Within DFT-LDA, an ultrathin sheet of monoclinic ordered Sn0.5Ge0.5Se0.5Te0.5 (space group P2_1/m) (4-layer stack) is found to have an ionization energy of 4.90 eV.
Within HSE06@PBE, the (010) surface of Ta3N5 (space group Cmcm) (10.2 Å film) is found to have an ionization energy of 6.86 eV. When Ta3N5 (orthorhombic, Cmcm) is measured, the ionisation energy is 6.2 eV (nanostructure, UPS).
Within DFT-LDA, rhombohedral ordered AlP0.5As0.5(11-20) surface (space group R3m) (thickness t = 7.9 Å) is found to have an ionization energy of 5.73 eV.
Within r²SCAN+D3(BJ)-ATM, an ultrathin sheet of orthorhombic ordered W0.5Mo0.5Se2 (space group Pmmn) (5-layer stack) is found to have an ionization energy of 5.13 eV.
An ultrathin sheet of W2MoS3Te3 was studied in DFT (PBE) (remark: doubtful), where its ionization energy equals 5.74 eV.
A sheet of WMoS2Te2 (space group Pm) (1 layer) was studied in optB88-vdW (remark: doubtful), where its ionization energy equals 5.13 eV.
A (0001)-oriented slab of silicon nitride (thickness ~7 Å, Sb replacing the outermost N atoms) was studied in DFT (PBEsol), where its ionization energy equals 5.25 eV.
rutile germanium dioxide(001) surface (thickness t = 4.3 Å) was studied in PBE0@PBE, where its ionization energy equals 8.67 eV.
Within DFT (PBEsol), orthorhombic ordered Ga0.6Al0.4Sb(100) surface (space group Imm2) (thickness t = 8.7 Å) is found to have an ionization energy of 4.67 eV.
Within HSEsol, orthorhombic GeSi5(100) surface (space group Imm2) (slab thickness 7.8 Å, H-passivated) is found to have an ionization energy of 5.16 eV.
Within HSE06@PBE, the (001) surface plane of bridgmanite (magnesium metasilicate) (thickness t = 9.5 Å) is found to have an ionization energy of 8.05 eV.
Within DFT (r2SCAN), hexagonal Y2OTe2(11-20) surface (space group P-6m2) (thickness t = 8.0 Å) is found to have an ionization energy of 4.44 eV.
monoclinic ordered AlP0.2As0.6Sb0.2(010) surface (space group Cm) (thickness t = 4.1 Å) was studied in DFT (PBEsol), where its ionization energy equals 5.62 eV.
tetragonal AlB2N3(100) surface (space group I-4m2) (thickness t = 8.1 Å) was studied in HSE06@PBE, where its ionization energy equals 6.39 eV.
Within DFT (PBEsol), a sheet of Mo3SeS2Te3 (remark: doubtful) is found to have an ionization energy of 4.67 eV.
zincblende aluminum nitride(110) surface (thickness t = 9.3 Å) was studied in HSE06@PBE, where its ionization energy equals 6.63 eV. When AlN (P63mc) is measured, the ionisation energy is 9.5 eV (air-exposed epitaxial film, unchanged after sputter and anneal, synchrotron ARUPS).
Within hybrid DFT (HSE06), rhombohedral bismuth antimonide(11-20) surface (space group R3m) (thickness t = 6.6 Å) (remark: doubtful: the step to a band edge, which was taken from another method's bands, may not hold here) is found to have an ionization energy of 4.69 eV.
The (100) surface of BiSi2NbO8 (space group I-4m2) (10.3 Å film) was studied in DFT (PBE), where its ionization energy equals 6.59 eV.
Within DFT (PBE), trigonal ordered Mg0.25Zn0.75O(11-20) surface (space group P3m1) (thickness t = 4.9 Å) is found to have an ionization energy of 5.81 eV.
Within DFT (PBEsol), the (11-20) surface of Cd2PCl (space group P3m1) (4.3 Å film) is found to have an ionization energy of 5.72 eV.
Within DFT (PBEsol), orthorhombic GeSc2SeTe3(010) surface (space group Imm2) (thickness t = 5.9 Å) is found to have an ionization energy of 4.58 eV.
The (11-20) surface of InAlAsSb (space group R3m) (6.5 Å film) was studied in revPBE+D3, where its ionization energy equals 4.69 eV.
A sheet of BN (space group P-6m2) (1 layer) was studied in PBE0, where its ionization energy equals 7.00 eV.
A neutral La-on-Bi antisite defect in a sheet of BiLaI6 (32-atom supercell) was studied in DFT (PBE), where its ionization energy equals 6.75 eV.
A (10-10)-oriented slab of MgSr2H6 (around 9 Å in thickness, indices relative to the ordered structure's axes) was studied in HSE06@PBE, where its ionization energy equals 3.47 eV.
Within revPBE, orthorhombic Sn3GeSi2(010) surface (space group Imm2) (slab thickness 8.6 Å, H-passivated) is found to have an ionization energy of 4.09 eV.
tetragonal lithium cobalt phosphate(100) surface (space group I-4) (thickness t = 7.1 Å) was studied in WC, where its ionization energy equals 5.50 eV.
An ultrathin sheet of monoclinic ordered ZrSe1.5S0.5 (space group Cm) (2-layer stack) was studied in PBE0@PBE, where its ionization energy equals 6.44 eV.
Within PBE+D3(BJ), germanium-I(001) surface (slab thickness 21.3 Å, H-passivated) is found to have an ionization energy of 4.38 eV.
Within DFT (PBE), an ultrathin sheet of ordered Sn0.5Ge0.5S is found to have an ionization energy of 4.93 eV.
Within TPSS, an ultrathin sheet of 4H-tin disulfide (space group P6_3mc) (4-layer stack) is found to have an ionization energy of 6.67 eV. When SnS2 (P-3m1) is measured, the ionisation energy is 6.54 eV.
Within DFT-LDA, a sheet of Ge2Bi3SbTe8 (space group Pm) (1 layer) is found to have an ionization energy of 5.31 eV.